Simulation summary

Within SCAN, Al4AsP3 (Cm) (same cell size and shape as Ga4P3As) is found to have a calculated Eg^dir of 2.057 eV.

alpha-gallium(III) nitride (P = 4 GPa) was studied in r²SCAN, where its calculated Eg^dir equals 2.674 eV. As measured, GaN (2H, P63mc) at ambient pressure has a band gap of 3.4 eV.

Within HSE06@PBE, CGeO2Sr6 (Imm2) is found to have a calculated Eg^dir of 1.282 eV.

Within HSE03, wurtzite ZnSe (P63mc) is found to have a calculated Eg^dir of 2.359 eV. As measured, it has a band gap of 2.83 eV (wurtzite).

Within HSE06@PBE, In2Ge2O7 (Fd-3m) (at 6 GPa) is found to have a calculated Eg^dir of 3.319 eV. Experiment gives In2Ge2O7 (C2/m) at ambient pressure a band gap of 4.43 eV.

A sheet of SnGeBi4Te8 was studied in GGA-PBEsol, where its calculated Eg^dir equals 0.904 eV.

Within HSE, As2Ga2InP (P3m1) is found to have a calculated Eg^dir of 0.883 eV.

Within HSE06@PBE, GeSi3O8 (C2/m) (+2% uniaxial strain along [001], other dimensions held) is found to have a calculated Eg^dir of 5.984 eV.

Within HSEsol, monoclinic aluminium niobate (under biaxial strain of -4.5% in the (001) plane) is found to have a calculated Eg^dir of 5.380 eV.

Within HSE, BaSnO3 (Cmmm) (on the lattice of PbSnO3) is found to have a calculated Eg^dir of 2.775 eV. Measurements on unstrained BaSnO3 (cubic perovskite, Pm-3m) find a smallest direct gap of 3.1 eV (single crystal, optical transmission).

An ultrathin sheet of GST124 was studied in HSE06@PBE, where its calculated Eg^dir equals 1.213 eV.

BiGe2Sb3Te8 (Pm) was studied in GLLB-SC, where its calculated Eg^dir equals 0.466 eV.

alpha-gallium orthophosphate (P3121) was studied in HSE06@PBE, where its calculated Eg^dir equals 6.901 eV. Experimentally, it has a band gap of 7.1 eV.

AlGaO3 (Cm) (under uniaxial strain of +2% in the [010] direction, other dimensions fixed) was studied in DFT-LDA, where its calculated Eg^dir equals 2.722 eV. Experiment gives AlGaO3 (alloy, R-3c) a band gap of 6.45 eV (film, XPS energy-loss onset).

Within r²SCAN, SnPb2SeTe2 (P-3m1) is found to have a calculated Eg^dir of 0.611 eV.

K2SbNbO6 (Fm-3m) was studied in HSE06@PBE, where its calculated Eg^dir equals 4.290 eV.

layered hexagonal scandium mononitride was studied in HSE, where its calculated Eg^dir equals 2.291 eV. Measurements on ScN (rock-salt, Fm-3m) find a smallest direct gap of 2.1 eV.

Within HSE06@PBE, Ca2F8SnSr (P4mm) is found to have a calculated Eg^dir of 4.962 eV.

Al2N4ScY (Pm) was studied in HSE, where its calculated Eg^dir equals 3.929 eV.

Within GGA-PBEsol, scandium aluminate perovskite (Pnma) (under biaxial strain of +0.75% in the (010) plane) is found to have a calculated Eg^dir of 4.701 eV.

Within HSE06@PBE, GeO8Si2Sn (Pm) (under biaxial strain of -0.75% in the (001) plane) is found to have a calculated Eg^dir of 4.336 eV.

Pb2HfTiO6 (R3m) was studied in AM05, where its calculated Eg^dir equals 2.768 eV.

titania (Pnma) was studied in DFT-LDA, where its calculated Eg^dir equals 3.115 eV. Measurements on TiO2 (anatase, I41/amd) find a smallest direct gap of 3.5 eV.

delafossite AlAuO2 (R-3m) was studied in GGA-PBE, where its calculated Eg^dir equals 2.034 eV.